Calculated properties

## 2H-ZnSe, under biaxial strain of +1.5% in the (0001) plane
PET-OMat-S+D3(BJ) (machine-learned potential) results
atomic volume: 23.2 Å³ per atom
experiment: unstrained ZnSe (P63mc): volume 22.39 Å³/atom (diffraction)

## A15 Ti3Ir [Pm-3n]
r²SCAN results
atomic volume: 15.6 Å³ per atom
experiment: volume 15.71 Å³/atom (diffraction)